We ran r2SCAN+D3(BJ)-ATM+SOC on C$_{12}$H$_6$Se$_6$ (C2/c, No. 15) and found that its electron effective mass is 2.02 m_e. We ran r2SCAN on CoFe$_6$ (R$\bar{3}$m, No. 166) and found that its density of states N(E) averaged over approximately E$_F$ ± 0.2 eV is 0.579 states/eV per atom, its electron spin polarization in an energy window around E$_F$ is -58.22 %, its VRH shear modulus G is 72.84 GPa, its modulus of elasticity (Hill average) is 193.0 GPa, its C$_{11}$ is 285.8 GPa and its C$_{12}$ is 152.8 GPa. When WAlS4 (Pmmm) is calculated with vdW-DF2, the density of states N(E) averaged over approximately E$_F$ ± 0.4 eV is 0.438 states/eV per atom. We ran PET-OMAD-S (machine-learned potential) on Bi$_2$Na$_3$Cs$_3$ (P3m1, No. 156) and found that its bulk elastic modulus is 9 GPa. When Al$_3$Ga$_4$P$_2$As$_5$ (Imm2, No. 44) is calculated with PBE0, the computed smallest valence-to-conduction band gap at the same k-point is 2.691 eV. When Ni2AgSn (Ama2) (at 8 GPa) is calculated with r2SCAN+rVV10, the density of states N(E) averaged over approximately E$_F$ ± 0.2 eV is 0.576 states/eV per atom. We ran PBEsol on FeHfBC (P4/nmm, No. 129) (+1.5% isotropic strain within the (001) plane) (remark: not the ground state) and found that its computed energy gap is 0.0 eV. When HfSnS3Se (Cm) is calculated with rev-vdW-DF2, the density of states N(E) averaged over approximately E$_F$ ± 0.2 eV is 0.171 states/eV per atom. We ran r2SCAN on rutile SnO$_2$ and found that its ΔE (vs. Pbcn phase) is -16.82 meV/atom. We ran PBEsol on BeCdSi2As4 (I-4) and found that its cell volume per atom is 21 Å^3/atom. When InNa$_2$H$_5$ (P4/mmm, No. 123) is calculated with r2SCAN (remark: doubtful: the cell is unstable against strain in DFT), the C$_{11}$ is 40.32 GPa, the C$_{12}$ is 0.68 GPa, the C$_{13}$ is 8.49 GPa, the C$_{33}$ is 79.34 GPa and the C$_{44}$ is -10.46 GPa. We ran rev-vdW-DF2 on Fe2AsTe (P63/mmc) (remark: doubtful: it includes the strain energy of another functional's geometry) and found that its ΔH$_f$ is 0.1 eV per atom. We ran rVV10 on VHf$_2$S$_2$Se$_4$ (P$\bar{3}$m1, No. 164) (remark: without LO-TO splitting) and found that its highest phonon wavenumber at q = 0 (without LO–TO splitting) is 315 cm⁻¹. We ran WC on ZnPd$_2$Pt$_5$ (I4/mmm, No. 139) (+2.4% isotropic strain within the (100) plane) and found that its computed energy gap is 0.0 eV. When PbSn$_4$SiN$_2$ (P2/m, No. 10) is calculated with TM, the ΔH$_f$ is 0.3 eV per atom. We ran PBEsol+DMFT on CoVGe$_2$ (P4/nmm, No. 129) (-1% isotropic strain within the (001) plane) and found that its largest paramagnetic-state d-shell local moment at long times is 0.400 Bohr magnetons, its instantaneous d-shell moment (maximum over sites) is 1.930 Bohr magnetons and its ratio of the quasiparticle effective mass to the band mass is 1.415. We ran HSE06 on tetra-auricupride (CuAu) (+1.6% axial strain in the [110] direction) and found that its computed energy gap is 0.0 eV. When Ga$_4$V$_5$ (I4/mmm, No. 139) is calculated with MS-PBEl, the density of states N(E) averaged over approximately E$_F$ ± 0.2 eV is 0.473 states/eV per atom. When MoSc$_6$O$_{12}$ (R$\bar{3}$, No. 148) is calculated with r2SCAN (remark: doubtful), the electron effective mass is 4.58 m_e. We ran GW (G0W0@r2SCAN) on Cd5SSeTe3 (R3m) and found that its computed energy gap is 1.0 eV. We ran HSE06 on Al$_2$Mg$_4$Y$_3$ (C2/m, No. 12) (remark: without LO-TO splitting) and found that its highest phonon wavenumber at q = 0 (without LO–TO splitting) is 297 cm⁻¹. As measured, C6H6S6 (P21/c) has a volume of 13.81 Å³/atom (293 K, diffraction). We ran rVV10 on C6H6S6 (P21/c) and found that its cell volume per atom is 13 Å^3/atom. We ran PBEsol on Mn$_4$WHf (F$\bar{4}$3m, No. 216) (+4.5% axial strain in the [111] direction) and found that its cell volume per atom is 13 Å^3/atom. When Sn$_6$CoMn$_5$ (Immm, No. 71) is calculated with HSE12s, the density of states N(E) averaged over approximately E$_F$ ± 0.4 eV is 0.404 states/eV per atom, the electron spin polarization in an energy window around E$_F$ is -11.69 % and the max. atomic spin moment m$_s$ is 4.433 Bohr magnetons.